Simulation summary

formula, space group, case, experiment, theory, remark, result
monoclinic BaSnZnSb2, "Cc, No. 9", "neutral Sn on the Zn site (Sn(Zn)), supercell size: 30 atoms", -, EV93, -, density of states within about 0.4 eV of the Fermi level 0.238 states/eV per atom
HfSSe, -, 2D sheet, -, HSE06, -, electron affinity 4.78 eV
orthorhombic In5Ga3P3As5, "Pmm2, No. 25", "neutral As on the In site (As(In)) (next to 2 As and 2 P), 32-atom supercell, elemental reference states", -, rVV10, doubtful: it includes the strain energy of another functional's geometry, formation energy 1.49 eV
monoclinic HfTi2Fe3Ir2RhGa3, "Cm, No. 8", -, -, HISS, doubtful: it includes the strain energy of another functional's geometry, energy of mixing from HfTi2Fe3Rh3Ga3 and HfTi2Fe3Ir3Ga3 in the Imm2 structure 1.406 meV/atom
rhombohedral MnSnIn4S8, "R3m, No. 160", "neutral native S interstitial (S(i)), 28-atom supercell, elemental reference states", -, TM, not the ground state; doubtful: it includes the strain energy of another functional's geometry, formation energy 0.29 eV
trigonal ScCoZn, "P31m, No. 157", "neutral H at an interstitial site (H(i)), 27-atom supercell, elemental reference states", -, optPBE-vdW, doubtful: it includes the strain energy of another functional's geometry, formation energy -0.35 eV
tetragonal Tl2HgSnTe4, "I-42m, No. 121", -, "volume 31.54 Å³/atom (175 K, diffraction)", r2SCAN, -, volume 33.9 Å³ per atom
rhombohedral Sr4Te3, "R-3m, No. 166", "(11-20) slab, 11.5 Å thick film", -, r2SCAN, -, mean distance to the nearest neighbour 3.259 Å; distance between the film's outermost nuclei 9.565 Å; shortest distance between two atoms 3.211 Å